Calculations on triclinic BiAu3I4Br2 (No. 2) with r2SCAN+rVV10 yield a density of 6.88 g/cm³, an energy above competing phases of 33 meV/atom and a cohesive energy of 2.55 eV/atom. Calculations on ZrTi2Cl6 (C2/m) with r2SCAN+U+rVV10 yield a formation energy of -1.77 eV/atom. With HSE06, we obtain for trigonal ordered Cd2I2.5Cl0.5 (No. 156) a theoretical band gap of 2.56 eV. Calculations on monoclinic LiLa(CN2)2 (No. 11) with r2SCAN yield a volume of 12.5 Å³/atom. Calculations on tetragonal Mg5Ir2Pt (No. 140) with r2SCAN yield a magnetic moment of 0.00 μB/atom. Calculations on LaHS (P63/mmc) with DD-r2SCANH with spin-orbit coupling yield an excess of the least direct gap over the band gap by DD-r2SCANH of 0.02 eV. Calculations on rhombohedral RbCaU2Se4 (No. 166) with PBE yield a density of 6.81 g/cm³, an energy above competing phases of 62 meV/atom, a cohesive energy of 4.52 eV/atom and a states at Fermi level of 1.40 per eV per atom. Calculations on monoclinic LiAlTe3 (No. 9) with r2SCAN+rVV10 yield a magnetic moment of 0.00 μB/atom. With r2SCAN, we obtain for orthorhombic TaVW2B6 (No. 38) a formation energy of -0.58 eV/atom. With r2SCAN+U, we obtain for orthorhombic Sr2Co2O5 (No. 55) a volume of 12.6 Å³/atom. Experimentally, Sr2Co2O5 (Ima2) has a volume of 13.36 Å³/atom (diffraction). Calculations on cubic La4Ge3 (No. 220) with PBE yield a magnetic moment of 0.00 μB/atom. Calculations on hexagonal NbBe4Si (No. 187) with r2SCAN yield a volume of 10.4 Å³/atom. With r2SCAN, we obtain for triclinic Lu2B4O8(C2O4) (No. 2) a formation energy of -2.58 eV/atom. With PBEsol, harmonic, we obtain for quadruple perovskite CaCu3Fe4O12 (Im-3) (element: Cu) a root-mean-square displacement of Cu along one axis at 298 K by PBEsol of 0.060 Å. Calculations on monoclinic Ba2C2O (No. 12) with r2SCAN yield a volume of 22.2 Å³/atom. Calculations on monoclinic RbAuCl2 (No. 12) with r2SCAN+rVV10 yield a volume of 29.7 Å³/atom. Calculations on tetragonal KAuSn2Sb (No. 107) with PBE yield a density of 6.65 g/cm³, an energy above competing phases of 12 meV/atom, a cohesive energy of 2.87 eV/atom and a states at Fermi level of 0.26 per eV per atom. With PBEsol+U+V (U and V by linear response), we obtain for orthorhombic CsCoO2 (No. 33) (element: Co) a largest moment of an atom by PBEsol+U+V of 2.65 μB. With r2SCAN, we obtain for orthorhombic chromium mononitride (CrN) (No. 44) a largest atomic moment of 2.28 μB, a magnetisation of 0.18 T, a size of the spin polarisation at Fermi level of 21 % and a lead of parallel spins over the best other order of -153 meV per magnetic atom. In the lab, CrN (NaCl type) shows an ordered moment of 2.4 μB (for Cr, low temperature, neutron diffraction). Calculations on triclinic NaAgAs2S4 (No. 1) with HSE06 yield a theoretical band gap of 2.40 eV. With HSE06, we obtain for tetragonal Pb2TiO6 (No. 136) a theoretical least direct gap of 2.31 eV. Calculations on c-boron nitride with r2SCAN yield a shear modulus of 403 GPa and a Young's modulus of 901 GPa. In the lab, it shows a shear modulus of 405 GPa (cubic, polycrystal, 298 K, binderless sintered, grain size 2-12 um) and a Young's modulus of 847 GPa (cubic). With r2SCAN, we obtain for monoclinic CuAlSi2O6 (No. 15) a density of 4.04 g/cm³, an energy above competing phases of 105 meV/atom and a cohesive energy of 6.01 eV/atom. With r2SCAN+rVV10, we obtain for K2Mn4GeTe3 (Amm2) a density of 4.57 g/cm³, an energy above competing phases of 111 meV/atom and a cohesive energy of 3.35 eV/atom. Calculations on triclinic RbSbAsF7 (No. 1) with r2SCAN+D3 yield a volume of 17.7 Å³/atom. Calculations on hexagonal Sr6GaN5 (No. 193) with HSE06 yield a magnetic moment of 0.00 μB/atom. With PBE, we obtain for orthorhombic MnNiPt (No. 51) a formation energy of -0.27 eV/atom. Calculations on tetragonal holmium oxychloride (HoOCl) (No. 129) with r2SCAN+rVV10 yield a volume of 16.2 Å³/atom. When HoOCl (P4/nmm) is measured, the volume is 16.68 Å³/atom (diffraction). With r2SCAN+U, we obtain for monoclinic Cs6Co4O11 (No. 12) a formation energy of -1.30 eV/atom. Calculations on tetragonal V5B2Sb (No. 140) with r2SCAN yield a density of 6.72 g/cm³, an energy above competing phases of 90 meV/atom, a cohesive energy of 5.29 eV/atom and a states at Fermi level of 0.48 per eV per atom. Calculations on rhombohedral RbIrTe2 (No. 166) with r2SCAN yield a formation energy of -0.62 eV/atom. With r2SCAN+U, we obtain for Mn2F5 (P-1) a magnetic moment of 0.00 μB/atom.